DFT results

| Compound | Symmetry | Case | Functional | Remark | Result | expt. |
|---|---|---|---|---|---|---|
| trigonal SnSSe | P3m1 | at the lattice parameters of GeSSe | LDA | - | shear modulus (Hill average) 35.78 GPa; Young's modulus (Hill average) 93.48 GPa; elastic constant C11 207.2 GPa; elastic constant C12 72.24 GPa; elastic constant C13 40.03 GPa; elastic constant C33 85.93 GPa | - |
| wurtzite ZnTe | P63mc | - | Stillinger-Weber (force field) | - | shear modulus (Hill average) 20.11 GPa; Young's modulus (Hill average) 53.35 GPa; elastic constant C11 79.44 GPa; elastic constant C12 38.49 GPa; elastic constant C13 35.94 GPa; elastic constant C33 81.78 GPa | ZnTe (F-43m): shear modulus 23 GPa (polycrystal, 298 K), Young's modulus 61.3 GPa (bulk sample, nanoindentation) |
| tetragonal CdZnTe₂ | I4̄2d | - | PBEsol | - | shear modulus (Hill average) 18.86 GPa; Young's modulus (Hill average) 49.82 GPa; energy relative to the P3m1 structure -20.27 meV/atom; Poisson's ratio (Hill average) 0.321; longitudinal speed of sound in a polycrystal 3.492 km/s | - |
| CaSrRu2O6 | Fm-3m | - | MACE-MPA-0 (machine-learned potential) | - | shear modulus (Hill average) 51.89 GPa; Young's modulus (Hill average) 141.5 GPa; elastic constant C11 237.5 GPa; elastic constant C12 140.5 GPa; elastic constant C44 54.25 GPa; Poisson's ratio (Hill average) 0.364 | - |
| half-Heusler TiPdSn | F4̄3m | - | optB88-vdW | - | shear modulus (Hill average) 43.82 GPa; Young's modulus (Hill average) 116.5 GPa; elastic constant C11 159.3 GPa; elastic constant C12 91.48 GPa; elastic constant C44 52.00 GPa | - |
| hexagonal AlNbC₂ | P6₃mc | - | MACE-MPA-0+D3(BJ) (machine-learned potential) | - | shear modulus (Hill average) 43.42 GPa; Young's modulus (Hill average) 117.7 GPa; elastic constant C11 199.8 GPa; elastic constant C12 112.6 GPa; elastic constant C13 101.0 GPa; elastic constant C33 192.4 GPa | - |
| fluorite-type CuAl₂ | Fm3̄m | - | PET-OMAD-S (machine-learned potential) | - | shear modulus (Hill average) 53.57 GPa; Young's modulus (Hill average) 136.1 GPa; elastic constant C11 159.1 GPa; elastic constant C12 68.90 GPa; elastic constant C44 60.08 GPa; Poisson's ratio (Hill average) 0.271 | CuAl2 (I4/mcm): shear modulus 41.4 GPa (4.2 K, ultrasonic pulse-echo), Poisson's ratio 0.34; CuAl2 (body-centred tetragonal, I4/mcm): Young's modulus 105 GPa |
| hexagonal BP | P6₃/mmc | - | LDA | doubtful | shear modulus (Hill average) 47.78 GPa; Young's modulus (Hill average) 117.9 GPa; elastic constant C11 410.4 GPa; elastic constant C12 130.8 GPa; elastic constant C13 -3.64 GPa; elastic constant C33 29.26 GPa | BP (F-43m): shear modulus 136 GPa, Young's modulus 324 GPa |
| trigonal Mg₃Hg₃Se₂Te₄ | P3m1 | - | PBEsol | - | shear modulus (Hill average) 13.13 GPa; Young's modulus (Hill average) 35.63 GPa; elastic constant C11 64.88 GPa; elastic constant C12 33.94 GPa; elastic constant C13 27.72 GPa; elastic constant C33 64.00 GPa | - |
| orthorhombic In₃P₂Sb | Imm2 | - | PBE | doubtful | shear modulus (Hill average) 26.24 GPa; Young's modulus (Hill average) 67.00 GPa; Poisson's ratio (Hill average) 0.277; Vickers hardness (empirical estimate) 3.962 GPa; longitudinal speed of sound in a polycrystal 4.138 km/s; transverse speed of sound in a polycrystal 2.300 km/s | - |
| trigonal LaY₂LuO₆ | P3m1 | - | SevenNet-0+D3(BJ) (machine-learned potential) | - | shear modulus (Hill average) 37.66 GPa; Young's modulus (Hill average) 103.7 GPa; elastic constant C11 218.3 GPa; elastic constant C12 147.1 GPa; elastic constant C13 102.4 GPa; elastic constant C33 163.2 GPa | - |
| triclinic CuSc₂Al₃O₈ | P1 | - | MACE-MPA-0 (machine-learned potential) | doubtful | shear modulus (Hill average) 74.15 GPa; Young's modulus (Hill average) 193.7 GPa; Poisson's ratio (Hill average) 0.306; longitudinal speed of sound in a polycrystal 8.214 km/s; transverse speed of sound in a polycrystal 4.343 km/s; elastic Debye temperature 651.2 K | - |
| Si7Ge | P-43m | - | LDA | - | shear modulus (Hill average) 61.84 GPa; Young's modulus (Hill average) 152.2 GPa; elastic constant C11 156.7 GPa; elastic constant C12 62.70 GPa; elastic constant C44 74.32 GPa | - |
| hexagonal InAlSn₄O₂ | P6̄m2 | - | SevenNet-0 (machine-learned potential) | - | shear modulus (Hill average) 4.93 GPa; Young's modulus (Hill average) 14.08 GPa; elastic constant C11 51.05 GPa; elastic constant C12 35.36 GPa; elastic constant C13 23.64 GPa; elastic constant C33 35.61 GPa | - |
| orthorhombic WZrSi₂ | Pmc2₁ | - | MACE-MPA-0 (machine-learned potential) | - | shear modulus (Hill average) 56.79 GPa; Young's modulus (Hill average) 151.8 GPa; Poisson's ratio (Hill average) 0.337; longitudinal speed of sound in a polycrystal 5.147 km/s; transverse speed of sound in a polycrystal 2.554 km/s; elastic Debye temperature 340.1 K | - |
| trigonal Ga₂AlAs₃ | P3m1 | - | PET-MAD-S 1.6+D3(BJ) (machine-learned potential) | - | shear modulus (Hill average) 40.52 GPa; Young's modulus (Hill average) 101.4 GPa; Poisson's ratio (Hill average) 0.251; Vickers hardness (empirical estimate) 6.119 GPa; longitudinal speed of sound in a polycrystal 5.033 km/s; transverse speed of sound in a polycrystal 2.901 km/s | - |
| rock-salt SnTe | - | - | AM05 | - | shear modulus (Hill average) 30.33 GPa; Young's modulus (Hill average) 74.29 GPa; elastic constant C11 131.2 GPa; elastic constant C12 1.81 GPa; elastic constant C44 17.26 GPa; Poisson's ratio (Hill average) 0.225 | shear modulus 19.7 GPa (ultrasonic pulse echo), Young's modulus 51.2 GPa (ultrasonic pulse echo), C11 112.5 GPa (298 K), C12 2.1 GPa (298 K), C44 9.7 GPa (single crystal), Poisson's ratio 0.267 (isotropic average of measured elastic constants) |
| TiTaMo | Imma | - | EAM (force field) | - | shear modulus (Hill average) 67.46 GPa; Young's modulus (Hill average) 180.6 GPa; Poisson's ratio (Hill average) 0.339; longitudinal speed of sound in a polycrystal 5.213 km/s; transverse speed of sound in a polycrystal 2.576 km/s; elastic Debye temperature 330.5 K | - |
| trigonal YInAlN₃ | P3m1 | - | PBE | - | shear modulus (Hill average) 80.81 GPa; Young's modulus (Hill average) 210.2 GPa; elastic constant C11 304.1 GPa; elastic constant C12 135.7 GPa; elastic constant C13 85.49 GPa | - |
| tetragonal Ca₂TiCrO₆ | P4/mmm | - | PET-OMat-S (machine-learned potential) | - | shear modulus (Hill average) 81.97 GPa; Young's modulus (Hill average) 211.7 GPa; elastic constant C11 262.7 GPa; elastic constant C12 121.8 GPa; elastic constant C13 124.6 GPa; elastic constant C33 254.0 GPa | - |
| tetragonal Fe₃Co₂Pt | P4/mmm | - | PET-OMat-S (machine-learned potential) | - | shear modulus (Hill average) 74.94 GPa; Young's modulus (Hill average) 198.5 GPa; elastic constant C11 259.6 GPa; elastic constant C12 139.1 GPa; elastic constant C13 162.3 GPa; elastic constant C33 252.1 GPa | - |
| tetragonal AlGa₄As₅ | I4̄ | - | PET-OMat-S+D3(BJ) (machine-learned potential) | - | shear modulus (Hill average) 39.72 GPa; Young's modulus (Hill average) 99.66 GPa; Poisson's ratio (Hill average) 0.255; Vickers hardness (empirical estimate) 5.997 GPa; longitudinal speed of sound in a polycrystal 4.947 km/s; transverse speed of sound in a polycrystal 2.838 km/s | - |
| rhombohedral InAlS₃ | R32 | - | MACE-MPA-0+D3(BJ) (machine-learned potential) | - | shear modulus (Hill average) 32.39 GPa; Young's modulus (Hill average) 87.05 GPa; elastic constant C11 142.9 GPa; elastic constant C12 78.00 GPa; elastic constant C13 61.70 GPa; elastic constant C33 146.8 GPa | - |
| tetragonal InAlPSb | P4̄m2 | - | SevenNet-l3i5 (machine-learned potential) | - | shear modulus (Hill average) 23.58 GPa; Young's modulus (Hill average) 61.22 GPa; elastic constant C11 85.10 GPa; elastic constant C12 28.21 GPa; elastic constant C13 38.64 GPa; elastic constant C33 73.58 GPa | - |